formula	space group	experiment	method	remark	result
hexagonal AlInO₃	P6₃/mmc, No. 194	-	r²SCAN	-	net magnetization 0.00 μB/atom
hexagonal LaSnZn	P6₃/mmc, No. 194	-	r²SCAN	-	G-modulus 45 GPa; modulus of elasticity 108 GPa
rhombohedral magnesium fluorosilicate (MgSiF₆)	R-3, No. 148	-	HSE	-	net magnetization 0.00 μB/atom
Sr2FeO4	I4/mmm	ordered moment 2.65 μB (for Fe, 1.8 K, neutron powder diffraction)	r²SCAN	the magnetic order is undecided	max. atomic moment 3.12 μ_B; saturation magnetisation μ_0M_s 0.49 T; magnitude of the spin polarization at the Fermi level 35 %; energy of the lowest non-ferromagnetic order relative to the ferromagnetic state 2 meV per magnetic atom
cubic CaLiMn₆O₈	Fm-3m, No. 225	-	r²SCAN	-	cell volume per atom 10.6 A^3/atom
cubic Cu₃HfNaS₄	P-43m, No. 215	-	GGA-PBE	-	cell volume per atom 21.4 A^3/atom
orthorhombic Br₃Cu₂Rb	Cmcm, No. 63	-	r²SCAN	-	bulk modulus B 16 GPa
LiInSi2O6	C2/c	-	PET-MAD corrected by r²SCAN, by classical dynamics at 300 K	-	linear thermal expansivity at room temperature by molecular dynamics using an interatomic potential corrected by density functional theory 8.2 ppm/K